Simulation summary

Calculations on LaZr$_{3}$ in P4/mmm with GGA-PBEsol yield a mean atomic volume of 24.5 Å³/atom.
With GGA-PBEsol, we obtain for TiAu2Cu in P4mm a mean atomic volume of 15.4 Å³/atom.
Calculations on BaCaAg$_{2}$Te$_{2}$F$_{2}$ in P4mm with r²SCAN yield a mean atomic volume of 23.0 Å³/atom.
With LDA, we obtain for magnesium acetylide in P4$_{2}$/mnm a mean atomic volume of 12.2 Å³/atom.
With HSE06, we obtain for CdHgSe$_{2}$ in P4/mmm a mean atomic volume of 23.3 Å³/atom.
With r²SCAN, we obtain for NaBSiS$_{4}$ in I-4 a mean atomic volume of 20.1 Å³/atom.
With HSE06, we obtain for RhPt2 in Immm a mean atomic volume of 14.6 Å³/atom.
With r²SCAN, we obtain for cubic copper(I) nitride (+1.5% uniaxial deformation along [111]) a mean atomic volume of 13.6 Å³/atom. When unstrained Cu3N (Pm-3m) is measured, the volume is 13.87 Å³/atom (diffraction).
With GGA-PBEsol, we obtain for SrPd$_{3}$Au$_{2}$ in Cmmm a mean atomic volume of 19.1 Å³/atom.
With HSE06, we obtain for zinc sulphide in R3m a mean atomic volume of 20.0 Å³/atom. In experiments on ZnS (8-layer polytype, P63mc), the volume is 19.71 Å³/atom (diffraction).
Calculations on CaAgSbO$_{4}$ in I-4 with MACE-MPA-0 (machine-learned potential) (remark: doubtful: it relaxed to a cell whose proportions differ from the given one's by over 8%) yield a mean atomic volume of 20.8 Å³/atom.
With LDA, we obtain for MgCa$_{2}$F$_{6}$ in P-31m a mean atomic volume of 12.6 Å³/atom.
With r²SCAN, we obtain for Rb$_{2}$TlI$_{3}$ in Immm ((001) biaxial strain, ε = -1.5%) a mean atomic volume of 47.5 Å³/atom.
Calculations on Ti$_{8}$Fe$_{2}$ZnCd in I4/mmm with HSE06 yield a mean atomic volume of 15.6 Å³/atom.
With MACE-MPA-0 (machine-learned potential), we obtain for V$_{4}$Ni in C2/m a mean atomic volume of 12.8 Å³/atom.
With GGA-PBEsol, we obtain for InGa5P6 in P3m1 a mean atomic volume of 20.9 Å³/atom.